crystal; space group; system; method; V/N [Å3/atom]; observed
B2 VRu; No. 221; -; PET-MAD-S 1.6 (machine-learned potential); 13.4; volume 13.50 Å³/atom (diffraction)
ordered Sn₀.₂₅Ge₀.₅Si₀.₂₅O₂; No. 47; biaxially strained by +0.75% in the (001) plane; DFT-PBE; 10.2; -